Simulation summary

At the r2SCAN level, orthorhombic MgMnPt$_2$ (space group Pmmm, orthorhombic) (4.5 GPa) shows a density of states within about 0.4 eV of the Fermi level of 0.287 states/eV per atom, a highest zone-centre vibration of the computed cell of 315.0 cm⁻¹ and a largest spin moment on one atom of 4.164 μB.
At the DD-r2SCANH level, Cs2TlVSe4 (space group I-42m) shows a calculated smallest direct gap of 3.075 eV.
At the WC level, Cu3BiS4 (space group I-42m) shows a formation energy of -0.22 eV per atom.
According to WC, D022 niobium trialuminide (remark: without LO-TO splitting) has a highest zone-center phonon frequency of 364 cm⁻¹.
According to r2SCAN, tetragonal zinc tin phosphide (space group P-4m2, tetragonal) (-2% biaxial strain parallel to (001)) has a strain normal to the (001) plane of 1.904 %.
At the r2SCAN level, tetragonal Al$_8$Ge (space group I4/mmm, tetragonal) shows a density of 3.310 g/cm³, a mean distance to the nearest neighbour of 2.794 Å, a lattice constant a of 8.606 Å, a lattice constant c of 3.909 Å and a mean distance from the Ge site to its 12 nearest neighbours of 2.853 Å.
Measurements on unstrained InSb (zinc blende, F-43m) find a highest zone-centre phonon of 180 cm⁻¹ (Raman spectroscopy). According to PBEsol, zinc-blende indium(III) antimonide (uniaxial strain ε = +2.4% along [001]) (remark: without LO-TO splitting) has a highest zone-center phonon frequency of 172 cm⁻¹.
At the PET-OMat-S (machine-learned potential) level, tetragonal PdNiSi (space group P4/nmm, tetragonal) (remark: without LO-TO splitting) shows a highest zone-center phonon frequency of 414 cm⁻¹.